Simulation summary

Crystal	Symmetry	Case	experiment	Theory	Remark	Result
HfN/AlN/GaN heterostructure under −2% strain with a 14-monolayer barrier and In in plane 4 of the channel	-	-	-	our DFT code (PBE)	planes in order from the GaN	sheet density 39.6 10¹²/cm²; least buckling of a nitride plane 0.60 Å; depth of the electron gas 7.94 Å
LaY[Rh(CN)6]2	-	-	-	r2SCAN-D4	-	stiffness under even strain 21.7 GPa; binding of H2 8.16 kJ/mol; largest sphere that fits 4.24 Å
CaPb2O2Br2	C2/m	-	-	rev-vdW-DF2	-	formation energy -1.69 eV per atom
Er2NiSn6	Cmmm, No. 65	-	-	LDA	4f moments left out	magnetic moment 0.00 μB per atom
C11H9O10	P-3	-	-	r2SCAN	-	density 1.38 g/cm³; energy above competing phases 103 meV/atom; cohesive energy 5.18 eV/atom
Sr4CN2Te3	R-3m	-	-	a learned potential, on a structure that the potential relaxed and DFT didn't	-	volume by a learned potential, on a structure that it relaxed and DFT didn't 28.27 Å³ per atom; formation energy by a learned potential, on a structure that it relaxed and DFT didn't -1.520 eV per atom; energy above rivals by a learned potential, on a structure that it relaxed and DFT didn't 52 meV per atom
32% MgTe-alloyed ZnTe:Li (N_Li = 10^15.87 cm⁻³, T_growth = 1000 °C, anion share = 0.9)	-	-	-	VASP (PBEsol with hybrid band edges)	-	acceptor level 0.0967 eV; supersaturation -1.29 eV
Na7O2Cl3	Immm, No. 71	-	-	HSE06	-	calculated band gap 3.43 eV
La2NiIr	Fm-3m, No. 225	-	-	r2SCAN	-	energy above competing phases 124 meV/atom
CdSb2Te4	R-3m, No. 166	-	-	r2SCAN+rVV10	-	volume 31.4 Å³ per atom
Th3Ni4I	P-6m2, No. 187	-	-	r2SCAN+rVV10	-	magnetic moment 0.00 μB per atom
MoSe2, doped with 10^16.77 cm⁻³ Nb, grown at 440 °C with anion share 0	-	-	-	HSE06 defect energies in mass action	-	log10 of the holes per cm³ 16.46; log10 of the solubility per cm³ 19.53; supersaturation -0.669 eV
4H-SiC, doped with 10^18.6 cm⁻³ Ga, grown at 1600 °C with anion share 1	-	-	-	HSE06 defect energies in mass action	-	log10 of the holes per cm³ 16.68; log10 of the compensating charge per cm³ 13.92; supersaturation 0.0588 eV
34% WSe2-alloyed WS2:Nb (N_Nb = 10^20.55 cm⁻³, T_growth = 1100 °C, anion share = 0.72)	-	-	-	our DFT code (r2SCAN)	-	log10 of the holes per cm³ 20.55; log10 of the solubility per cm³ 20.93; supersaturation -0.270 eV
AcIr3B	Pm-3m, No. 221	-	-	r2SCAN+rVV10	-	volume 16.3 Å³ per atom
chromium oxybromide (CrOBr)	Pmmn, No. 59	compare: mixture	volume = 17.40 Å³/atom (diffraction)	RPBE	-	volume in RPBE 22.06 Å³ per atom; formation energy in RPBE -1.340 eV per atom; largest moment on an atom in RPBE 2.47 μB
AsOCl	P21/c	-	-	r2SCAN	-	volume 20.8 Å³ per atom
antifluorite beryllium carbide	-	-	density = 2.44 g/cm³ (X-ray), cohesive energy = 5.12 eV per atom (cubic, atomization energy from thermochemical data at 298 K)	r2SCAN+rVV10	-	density 2.48 g/cm³; energy above competing phases -297 meV/atom; cohesive energy 5.46 eV/atom
PtO2N2Cl6	P21/c	-	-	r2SCAN+rVV10	-	volume 19.8 Å³ per atom
UFe2GeSi	I4mm, No. 107	-	-	r2SCAN	-	largest atomic moment 2.65 μB; magnetisation 0.33 T; size of the spin polarisation at Fermi level 38 %; lead of parallel spins over the best other order -49 meV per magnetic atom
Au2InGa2Sn	R3m, No. 160	-	-	r2SCAN+rVV10	-	volume 21.4 Å³ per atom
Si: silicon with 1 C, 1 O, 1 Si and 1 H added, structure b9cea7	-	-	-	our DFT code (PBEsol)	-	energy from the start 0.04 eV
Na3Tb3ThCl16	C2	-	-	r2SCAN	-	volume 24.8 Å³ per atom
Hf2Ni	I4/mcm	-	-	r2SCAN	-	density 12.98 g/cm³; energy above competing phases 13 meV/atom; cohesive energy 6.11 eV/atom; states at Fermi level 0.65 per eV per atom